Task: estimate the PBE result for Nb (space group Im-3m).
Answer: mass per unit volume 8.518 g/cm^3, average distance from each atom to its closest neighbor 2.865 Å, unit-cell parameter a 3.309 Å and average distance from the Nb site to its 8 nearest neighbors 2.865 Å
In the lab, it shows a density of 8.569 g/cm³ (293 K) and a = 3.3 Å (body-centred cubic, 300 K, X-ray diffraction).

Q: What does PBE give for MgCdTe2 (space group P3m1)?
A: The mass per unit volume is 4.600 g/cm^3, the average distance from each atom to its closest neighbor is 2.833 Å, the unit-cell parameter a is 4.643 Å, the cell parameter along the c axis is 7.577 Å and the average distance from the Te site to its 4 nearest neighbors is 2.843 Å.

Task: estimate the PBEsol result for GaAl2N3 (space group P3m1).
Answer: mass per unit volume 4.254 g/cm^3, average distance from each atom to its closest neighbor 1.901 Å, unit-cell parameter a 3.124 Å, cell parameter along the c axis 7.652 Å and average distance from the N site to its 4 nearest neighbors 1.913 Å

Q: What does r2SCAN give for Ag12Sn3Sb (space group Pmm2)?
A: The mass per unit volume is 9.695 g/cm^3, the average distance from each atom to its closest neighbor is 2.949 Å, the unit-cell parameter a is 6.050 Å, the unit cell dimension b is 9.617 Å, the cell parameter along the c axis is 5.217 Å and the average distance from the Ag site to its 12 nearest neighbors is 2.992 Å.

Q: What does PBEsol give for ordered PtGe0.5Si0.5 (space group P4mm)?
A: The mass per unit volume is 13.55 g/cm^3, the average distance from each atom to its closest neighbor is 2.477 Å, the unit-cell parameter a is 3.468 Å, the cell parameter along the c axis is 5.002 Å and the average distance from the Pt site to its 10 nearest neighbors is 2.731 Å.

Q: What does PBE give for HfWO5 (space group Pmc2_1)?
A: The mass per unit volume is 5.340 g/cm^3, the average distance from each atom to its closest neighbor is 1.880 Å, the unit-cell parameter a is 3.792 Å, the unit cell dimension b is 6.270 Å, the cell parameter along the c axis is 11.57 Å and the average distance from the Hf site to its 5 nearest neighbors is 2.038 Å.

Task: estimate the PBE result for niobium dioxide (NbO2) (space group I4_1/amd).
Answer: mass per unit volume 5.755 g/cm^3, average distance from each atom to its closest neighbor 2.018 Å, unit-cell parameter a 4.034 Å, cell parameter along the c axis 8.860 Å and average distance from the Nb site to its 6 nearest neighbors 2.065 Å
In the lab, NbO2 (I41/a) shows a density of 5.9 g/cm³ (single crystal, 293 K).

Q: What does PBEsol give for Pd3Au2InSn2 (space group Pmm2)?
A: The mass per unit volume is 12.44 g/cm^3, the average distance from each atom to its closest neighbor is 2.804 Å, the unit-cell parameter a is 4.627 Å, the unit cell dimension b is 6.215 Å, the cell parameter along the c axis is 4.946 Å and the average distance from the In site to its 12 nearest neighbors is 2.978 Å.